First-principles data

When unstrained Li2S (cubic, Fm-3m) is measured, the density is 1.64 g/cm³ (298 K). According to DFT (PBEsol), cubic dilithium sulfide ((110)-plane biaxial strain: -1.5%) has a D_calc of 1.731 g/cm^3 and a relative change in the (110) interplanar spacing of 0.692 %. According to DFT (PBEsol), cubic Ta3V (Fm-3m) has a D_calc of 14.86 g/cm^3, a ⟨dNN⟩ of 2.782 angstrom, a lattice parameter a of 6.426 angstrom, a mean bond length at the V site for 8-fold coordination of 2.782 angstrom and a mean bond length at the Ta site for 8-fold coordination of 2.782 angstrom. At the DFT (PBEsol) level, Cs3RbCl4 (Pm-3m) shows a D_calc of 3.265 g/cm^3, a ⟨dNN⟩ of 3.414 angstrom, a lattice parameter a of 6.828 angstrom, a mean bond length at the Rb site for 6-fold coordination of 3.414 angstrom and a mean bond length at the Cs site for 6-fold coordination of 3.414 angstrom. At the DFT (PBEsol) level, Hg2STe (P-4m2) shows a D_calc of 7.776 g/cm^3, a ⟨dNN⟩ of 2.642 angstrom, a lattice parameter a of 4.397 angstrom, a c of 6.194 angstrom and a mean Hg-site bond distance (CN = 4) of 2.693 angstrom. Experiment gives Hf (P63/mmc) a density of 13.09 g/cm³ (hcp, 293 K) and a = 3.2, c = 5.08 Å (hcp). At the DFT (PBEsol) level, hcp Hf (P63/mmc) shows a D_calc of 13.77 g/cm^3, a ⟨dNN⟩ of 3.089 angstrom, a lattice parameter a of 3.157 angstrom, a c of 4.987 angstrom and a mean Hf-site bond distance (CN = 12) of 3.123 angstrom. At the DFT (PBEsol) level, TaWTi2 (F-43m) shows a D_calc of 11.69 g/cm^3, a ⟨dNN⟩ of 2.769 angstrom, a lattice parameter a of 6.396 angstrom and a mean Ti-site bond distance (CN = 8) of 2.769 angstrom. Experiment gives YAl3 (hexagonal, high-temperature) a density of 3.6 g/cm³. At the DFT (PBEsol) level, L12 yttrium trialuminide shows a D_calc of 3.749 g/cm^3, a ⟨dNN⟩ of 2.985 angstrom, a lattice parameter a of 4.222 angstrom and a mean Al-site bond distance (CN = 12) of 2.985 angstrom. In the lab, WC (P-6m2) shows a density of 15.7 g/cm³ (pore-free) and a = 2.903, c = 2.837 Å. According to DFT (PBEsol), hexagonal WC (P-6m2) has a D_calc of 15.81 g/cm^3, a ⟨dNN⟩ of 2.191 angstrom, a lattice parameter a of 2.898 angstrom, a c of 2.828 angstrom and a mean W-site bond distance (CN = 6) of 2.191 angstrom. Measurements on Cs2GeCl6 (Fm-3m) find a density of 3.45 g/cm³ ((NH4)2PtCl6 type, single crystal) and a = 10.21 Å. At the r2SCAN meta-GGA level, Cs2GeCl6 (Fm-3m) shows a D_calc of 3.328 g/cm^3, a ⟨dNN⟩ of 2.614 angstrom, a lattice parameter a of 10.32 angstrom and a mean Ge-site bond distance (CN = 6) of 2.316 angstrom. At the r2SCAN meta-GGA level, tetragonal PbHCl (P4/nmm) shows a D_calc of 6.989 g/cm^3, a ⟨dNN⟩ of 2.633 angstrom, a lattice parameter a of 4.038 angstrom, a c of 7.099 angstrom and a mean H-site bond distance (CN = 4) of 2.416 angstrom. At the DFT (PBEsol) level, In2GaP3 (P-3m1) shows a D_calc of 5.707 g/cm^3, a ⟨dNN⟩ of 2.641 angstrom, a lattice parameter a of 3.782 angstrom, a c of 9.216 angstrom and a mean P-site bond distance (CN = 6) of 2.671 angstrom. In the lab, SrPd2Ge2 (I4/mmm) shows a = 4.397, c = 10.065 Å (ThCr2Si2-type body-centered tetragonal, X-ray powder diffraction). At the r2SCAN meta-GGA level, tetragonal SrPd2Ge2 (I4/mmm) shows a D_calc of 7.422 g/cm^3, a ⟨dNN⟩ of 2.696 angstrom, a lattice parameter a of 4.398 angstrom, a c of 10.31 angstrom and a mean Sr-site bond distance (CN = 16) of 3.387 angstrom. As measured, In (I4/mmm) has a density of 7.31 g/cm³ (A6, 298 K). According to DFT (PBEsol), tetragonal indium metal (In) (I4/mmm) has a D_calc of 7.442 g/cm^3 and a ⟨dNN⟩ of 3.278 angstrom. According to r2SCAN meta-GGA, cubic CuAg3Br4 (Pm-3m) has a D_calc of 6.350 g/cm^3, a ⟨dNN⟩ of 2.848 angstrom, a lattice parameter a of 5.696 angstrom, a mean bond length at the Ag site for 6-fold coordination of 2.848 angstrom and a mean bond length at the Cu site for 6-fold coordination of 2.848 angstrom. According to r2SCAN meta-GGA, tetragonal HfMoC2 (P-4m2) has a D_calc of 8.780 g/cm^3, a ⟨dNN⟩ of 2.059 angstrom, a lattice parameter a of 3.411 angstrom, a c of 4.853 angstrom and a mean Mo-site bond distance (CN = 4) of 2.023 angstrom. According to DFT (PBEsol), Cu3Au-type PdCu3 ((001)-plane biaxial strain: +1.6%) has a D_calc of 10.03 g/cm^3, a ⟨dNN⟩ of 2.575 angstrom, a smallest first-neighbour distance of copper of 2.575 angstrom, a distance from Cu to its farthest first-shell neighbor of 2.625 angstrom and a relative change in the (001) interplanar spacing of -2.286 %. When unstrained TiH2 (fcc, Fm-3m) is measured, the density is 3.752 g/cm³. According to DFT (PBEsol), delta-titanium(II) hydride (Fm-3m) ((001)-plane biaxial strain: -4.5%) has a D_calc of 4.044 g/cm^3, a ⟨dNN⟩ of 1.886 angstrom, a smallest first-neighbour distance of titanium of 1.886 angstrom, a distance from Ti to its farthest first-shell neighbor of 1.886 angstrom and a relative change in the (001) interplanar spacing of 7.198 %. According to DFT (PBEsol), Ti2VCN2 (P3m1) has a D_calc of 5.649 g/cm^3, a ⟨dNN⟩ of 2.076 angstrom, a lattice parameter a of 2.961 angstrom, a c of 7.230 angstrom and a mean V-site bond distance (CN = 6) of 2.073 angstrom. At the DFT (PBEsol) level, rhombohedral Mg3Sn2S2 (R-3m) shows a D_calc of 4.012 g/cm^3, a ⟨dNN⟩ of 2.634 angstrom, a lattice parameter a of 6.146 angstrom, a c of 14.21 angstrom and a mean Mg-site bond distance (CN = 2) of 2.501 angstrom. In experiments on IrSn (P63/mmc), a = 3.988, c = 5.567 Å (NiAs type). According to DFT (PBEsol), NiAs-type IrSn has a D_calc of 13.45 g/cm^3, a ⟨dNN⟩ of 2.690 angstrom, a lattice parameter a of 3.980 angstrom, a c of 5.597 angstrom and a mean Ir-site bond distance (CN = 8) of 2.717 angstrom. Experimentally, ZrCoSb (F-43m) has a = 6.068 Å (MgAgAs type (half-Heusler)). According to DFT (PBEsol), half-Heusler ZrCoSb (F-43m) has a D_calc of 8.264 g/cm^3, a ⟨dNN⟩ of 2.608 angstrom, a lattice parameter a of 6.024 angstrom and a mean Sb-site bond distance (CN = 4) of 2.608 angstrom. Measurements on ZnTe (F-43m) find a density of 5.636 g/cm³ (300 K) and a = 6.101 Å (powder, X-ray diffraction). At the DFT (PBEsol) level, zinc telluride (ZnTe) shows a D_calc of 5.736 g/cm^3, a ⟨dNN⟩ of 2.628 angstrom, a lattice parameter a of 6.068 angstrom and a mean Te-site bond distance (CN = 4) of 2.628 angstrom. According to DFT (PBEsol), tetragonal AgPt (P4/mmm) has a D_calc of 16.01 g/cm^3, a ⟨dNN⟩ of 2.750 angstrom, a mean bond length at the Pt site for 12-fold coordination of 2.814 angstrom and a mean bond length at the Ag site for 12-fold coordination of 2.814 angstrom. Experiment gives LuPtSb (F-43m) a = 6.468 Å (powder XRD). According to DFT (PBEsol), half-Heusler LuPtSb (F-43m) has a D_calc of 12.15 g/cm^3, a ⟨dNN⟩ of 2.795 angstrom, a lattice parameter a of 6.454 angstrom and a mean Lu-site bond distance (CN = 4) of 2.795 angstrom.